First-principles data

At the DFT-PBEsol level, In<sub>3</sub>AlN<sub>4</sub> [No. 6] (+1.5% isotropic strain within the (100) plane) shows a calculated minimum vertical band gap of 0.360 eV.
According to DFT-HSE06, Cu3AgBr4 [P-43m] has a calculated minimum vertical band gap of 2.086 eV.
At the DFT-r2SCAN level, Pb<sub>2</sub>TiSnO<sub>6</sub> [No. 123] (pressurized to 15 GPa) shows a calculated minimum vertical band gap of 2.166 eV.
At the DFT (LDA) level, HfPtS<sub>2</sub>Se<sub>2</sub> [No. 10] shows a calculated minimum vertical band gap of 0.571 eV.
At the DFT-HSE06 level, PbZrN<sub>2</sub> [No. 156] shows a calculated minimum vertical band gap of 1.704 eV.
At the HSE06@PBE level, KLaZr<sub>2</sub>O<sub>6</sub> [No. 121] (-1.2% isotropic strain within the (001) plane) shows a calculated minimum vertical band gap of 5.782 eV.
According to DFT-PBE, Sn<sub>3</sub>GeO<sub>8</sub> [No. 121] (using the Zr<sub>3</sub>GeO<sub>8</sub> cell parameters) has a calculated minimum vertical band gap of 0.704 eV.
According to DFT (LDA), trigonal Se (remark: doubtful: it relaxed to a cell whose proportions differ from the given one's by over 8%) has a calculated minimum vertical band gap of 0.243 eV. Experiment gives it a smallest direct gap of 1.95 eV (at an unstated temperature).
According to PBE0@PBE, Mg2GeSiP4 [I-4] (at 10 GPa) has a calculated minimum vertical band gap of 1.467 eV.
According to r2SCAN+rVV10, a 2D sheet of WSeTe has a calculated minimum vertical band gap of 1.371 eV.
At the GW (G0W0 from PBE) level, AuInCl<sub>4</sub> [No. 12] (pressurized to 1 GPa) shows a calculated minimum vertical band gap of 2.502 eV.
According to DFT-HSE06, MgHgZn<sub>2</sub>O<sub>4</sub> [No. 156] has a calculated minimum vertical band gap of 0.931 eV.
According to rev-vdW-DF2, GeC [No. 194] has a calculated minimum vertical band gap of 0.496 eV.
At the DFT-HSE06 level, NaCsClI [No. 123] shows a calculated minimum vertical band gap of 4.467 eV.
According to DFT-PBEsol, ZnTe (+1% isotropic strain within the (001) plane) has a calculated minimum vertical band gap of 1.172 eV. Measurements on unstrained ZnTe (sphalerite, F-43m) find a band gap of 2.2 eV.
According to PBE0@PBE, 2H-SnS2 [P-3m1] has a calculated minimum vertical band gap of 3.260 eV. Experimentally, SnS2 (P-3m1) has a smallest direct gap of 2.88 eV (CdI2 type, single crystal, forbidden direct transitions, optical absorption).